Simulation summary

| Compound | Space group | System | Functional | Remark | Result | experiment |
|---|---|---|---|---|---|---|
| ordered CuSn0.5Ge0.5O3 | R3 | - | DFT (PBEsol) | - | density of states within about 0.2 eV of the Fermi level 0.574 states/eV per atom; spin polarisation near the Fermi level -99.80 %; largest spin moment on one atom 0.645 μB | - |
| PbSiSe3 | R3m | - | rev-vdW-DF2 | - | density of states within about 0.2 eV of the Fermi level 0.238 states/eV per atom | - |
| C54 TiSi2 | Fddd | +1% biaxial strain parallel to (001) | DFT (PBEsol) | - | density of states within about 0.2 eV of the Fermi level 0.371 states/eV per atom | - |
| ordered Mg0.5Zn0.5Si0.5Ge0.5O3 | R3 | - | DFT (PBE) | - | lattice constant a 4.912 Å; lattice constant c 13.90 Å; density 4.914 g/cm³; mean distance to the nearest neighbour 1.865 Å; shortest distance from Ge to its first shell of neighbours 1.880 Å; longest distance from Ge to its first shell of neighbours 1.972 Å | - |
| Hf2NbTi2C5 | R3m | - | DFT (PBE) | - | lattice constant a 3.183 Å; lattice constant c 38.82 Å; density 8.860 g/cm³; mean distance to the nearest neighbour 2.229 Å; shortest distance from C to its first shell of neighbours 2.203 Å; longest distance from C to its first shell of neighbours 2.305 Å | - |
| SrMn3Sn4O12 | Im-3 | - | PBE+U | - | net moment 0.2 μB per atom | - |
| YSc3AlInN6 | Pmm2 | +1.6% axial strain in the [100] direction | DFT (PBEsol) | - | mean electron mass 0.36 electron masses | - |
| FeSi | F-43m | - | DFT (PBEsol) | - | density 4.197 g/cm³; mean distance to the nearest neighbour 2.209 Å; lattice constant a 5.102 Å; shortest distance from Fe to another atom 2.209 Å | FeSi (cubic, P213): density = 6.1 g/cm³ (298 K) |
| Si6GeSn5 | Cm | +6.75% shear strain between [010] and [001] | PBE+D3(BJ) | - | energy relative to the unstrained cell 8.040 meV/atom; shear stress 1.385 GPa | - |
| Mn2Sb | P4/nmm | NM calculation | DFT (PBEsol) | - | density of states within about 0.2 eV of the Fermi level 1.433 states/eV per atom; energy relative to the ferromagnetic start -29.53 meV per Mn atom | - |
| ordered In0.5Ga0.5N | Cm | applied [100]–[010] shear of +5.4% | PBE0@PBE | - | calculated band gap 2.0 eV | In0.5Ga0.5N (alloy, wurtzite, P63mc): band gap = 1.75 eV (film, 295 K, optical absorption) |
| Ti2NbVO8 | Immm | -2.4% biaxial strain parallel to (010) | WC | - | net moment 0.2 μB per atom | - |
| ordered ZnS0.25Se0.5Te0.25 | P3m1 | - | DFT (PBE) | - | bulk modulus 55 GPa | - |
| LiSrTiH6 | F-43m | - | RPBE | - | calculated band gap 0.0 eV | - |
| Cs2Fe4GeO9 | C2 | - | PBE+U | - | largest spin moment on one atom 4.150 μB | - |
| Bi5GaSe4Te5 | P3m1 | - | PBE+D3(BJ) | - | volume 30 Å³ per atom | - |
| Ta2NbAl9 | Fmmm | +0.8% axial strain in the [001] direction | DFT (PBE) | - | density of states within about 0.4 eV of the Fermi level 0.183 states/eV per atom; energy relative to the unstrained cell 0.876 meV/atom; uniaxial stress, positive in tension 2.264 GPa | - |
| Ta10Ge3Si3 | Fmm2 | +1% uniaxial strain along [100] | WC | - | density of states within about 0.4 eV of the Fermi level 0.377 states/eV per atom | - |
| CaTa2O6 | P42/mnm | +0.8% biaxial strain in the (100) plane | CHGNet 0.3.0 (machine-learned potential) | - | volume 13 Å³ per atom | unstrained CaTa2O6 (Pnma): volume = 12.41 Å³/atom (diffraction) |
| Sn2GeSi | Pmm2 | - | r²SCAN+D3(BJ) | - | volume 28 Å³ per atom | - |
| Ni9Pt2Pd | P4/mmm | - | DFT (LDA) | - | energy of formation 0.0 eV per atom | - |
| L10 PtPd | P4/mmm | -1% biaxial strain parallel to (001) | DFT (PBEsol) | - | strain normal to the (001) plane 1.441 % | - |
| Cs4ZnPAs | R3m | - | revPBE+D3(BJ) | - | calculated smallest direct gap 1.212 eV | - |
| NbSiC2 | P3m1 | +1% biaxial strain parallel to (0001) | DFT (r2SCAN) | - | lattice constant a 3.256 Å; lattice constant c 10.86 Å; density 4.832 g/cm³; mean distance to the nearest neighbour 1.966 Å; shortest distance from C to its first shell of neighbours 1.869 Å; longest distance from C to its first shell of neighbours 2.179 Å | - |
| ordered Hf0.75Zr0.25S1.5Se0.5 | Pm | - | PET-MAD-S 1.6+D3(BJ) (machine-learned potential) | - | shear modulus (Hill average) 23.21 GPa; Young's modulus (Hill average) 57.13 GPa | - |
| BaFeO3 | Pm-3m | NM calculation | DFT (PBEsol) | - | volume 11 Å³ per atom | BaFeO3 (R3m): volume = 13.08 Å³/atom (293 K, diffraction) |
| PbSi7 | Pm | - | GFN1-xTB (tight binding) | - | shear modulus (Hill average) 31.55 GPa; Young's modulus (Hill average) 81.54 GPa; Poisson's ratio (Hill average) 0.292; longitudinal speed of sound in a polycrystal 5.553 km/s; transverse speed of sound in a polycrystal 3.010 km/s; elastic Debye temperature 346.4 K | - |
| HfZrSn2S8 | Pm | +1% biaxial strain in the (001) plane | PET-OMAD-S+D3(BJ) (machine-learned potential) | - | energy relative to the unstrained cell 1.396 meV/atom; mean in-plane stress, positive in tension 1.047 GPa | - |
| TaVN2 | P-6m2 | - | DFT (PBEsol) | doubtful | density of states within about 0.2 eV of the Fermi level 0.090 states/eV per atom | - |
| ordered Cd0.5Hg0.5Se | P-4m2 | - | DFT (r2SCAN) | - | elastic constant C44 21.33 GPa; Poisson's ratio (Hill average) 0.371; longitudinal speed of sound in a polycrystal 3.240 km/s; transverse speed of sound in a polycrystal 1.465 km/s; elastic Debye temperature 159.5 K | - |
| Sc2GaN3 | P-3m1 | - | DFT (PBE) | - | shear modulus (Hill average) 103.6 GPa; Young's modulus (Hill average) 264.9 GPa; elastic constant C11 392.3 GPa; elastic constant C12 123.0 GPa; elastic constant C13 89.43 GPa | - |
| Y3CdAlS7 | P6_3 | +1.5% (0001) biaxial strain, out-of-plane dimension fixed | DFT (PBE) | doubtful: it includes the strain energy of another functional's geometry | energy relative to the unstrained cell -7.912 meV/atom | - |